SnPb3S4 in No. 12, -0.75% biaxial strain parallel to (001) | SevenNet-l3i5 (machine-learned potential) | average volume per atom: 26.4 Å3/atom
Zn6In3MgCa2 in No. 107 | DFT (PBEsol) | DOS within ~0.4 eV of EF: 0.368 states/eV per atom | highest Γ-point phonon frequency of the simulation cell: 219.1 cm^-1
Al5C3N in No. 186, ε_[11-20] = +1%, uniaxial | HISS | calculated minimum direct band gap: 2.897 eV
GaIn2PAs2 in No. 119 | hybrid DFT (HSE06) | calculated minimum direct band gap: 0.867 eV | directionally averaged hole effective mass (harmonic mean): 0.126 m_e
GaFe6Ge in No. 123 | HISS | calculated band gap: 0.00 eV
SrBaKRbBr6 in No. 146 | DFT (r2SCAN) | crystallographic density Dx: 3.288 g/cc | mean NN distance: 3.130 angstrom | unit-cell edge length a: 8.294 angstrom | lattice constant c: 21.08 angstrom | average of the 4 shortest interatomic distances from the Br site: 3.275 angstrom
Ga4GeAs2Se in No. 121 | hybrid DFT (HSE06) | formation energy from the elements: -0.41 eV atom⁻¹
ZnCdMgS3 in No. 160 | PET-OMAD-S (machine-learned potential) (remark: without LO-TO splitting) | highest optical phonon frequency at Γ: 360 cm^-1
Rh6Os3NbTa2 in No. 12 | DFT (r2SCAN) | crystallographic density Dx: 15.60 g/cc | mean NN distance: 2.727 angstrom | unit-cell edge length a: 9.544 angstrom | b: 5.457 angstrom | lattice constant c: 6.718 angstrom | interaxial angle β in the conventional cell: 90.79 degrees
AlK3P2 in No. 72 | vdW-DF-cx | average volume per atom: 28.6 Å3/atom; vs expt.: AlK3P2 (P-1): volume = 29.67 Å³/atom (diffraction)
InAg2Ca in No. 225, lattice parameters set to YAg2In values | DFT (r2SCAN) | mean NN distance: 3.011 angstrom | average of the 8 shortest interatomic distances from the Ca site: 3.011 angstrom
HfAuGa in F-43m, +1% biaxial strain in the (001) plane | TM | calculated band gap: 0.40 eV
LiCaAs in P-6m2 | PBEsol0 | calculated band gap: 1.53 eV
WV in No. 11 | DFT (LDA) | DOS within ~0.2 eV of EF: 0.825 states/eV per atom | average band velocity magnitude at EF: 4.634 10⁵ m/s | energy relative to the Cmmm phase: -3.67 meV per atom
A15 V3Sn in Pm-3n, -1% uniaxial strain along [110] | hybrid DFT (HSE06) | calculated band gap: 0.00 eV; vs expt.: unstrained V3Sn (A15, Pm-3n): band gap = 0 eV (a metal, no gap)
Cd2Zn2OTe3 in No. 5 | DFT (PBEsol) | bulk modulus B0: 57 GPa